Calculated properties

TiNbMoCu in F-43m, +0.5% biaxial strain in the (001) plane by TM => calculated electronic band gap 0.0 eV
Mg5O6Zn in P-3m1 by MS-PBEl => calculated electronic band gap 3.9 eV
LiPSr in P-6m2 by AM05 => calculated electronic band gap 0.7 eV
CaCdCu4O6 in Pmm2, +1.5% biaxial strain in the (100) plane by DFT (LDA) => calculated electronic band gap 0.0 eV
HfZrMoRh in P4mm by vdW-DF2 => calculated electronic band gap 0.0 eV
CuZn2Zr3 in P4/mmm by HISS => calculated electronic band gap 0.0 eV
double perovskite Ba2HoO6Sb, -4.5% equibiaxial strain in (001) by PBE0-1/3 (remark: not the ground state) => calculated electronic band gap 7.3 eV
PdPtTe10 in P-1 by DFT-HSE06 => calculated electronic band gap 0.0 eV
Cu4S3Se3Zr2 in Cm, -3% equibiaxial strain in (001) by r2SCAN+SOC => calculated electronic band gap 0.4 eV
alpha-MoO3 in Pnma, at the lattice parameters of TeO3 by HSE12s+SOC => calculated electronic band gap 1.8 eV [experiment: unstrained MoO3 (orthorhombic alpha-MoO3, Pnma): band gap 3.2 eV]
alpha-NaFeO2-type SrHfN2 in R-3m, -2% biaxial strain in the (0001) plane by SCAN => calculated electronic band gap 0.4 eV
C2N2NiSSe in Cm by AM05+U+SOC => calculated electronic band gap 1.4 eV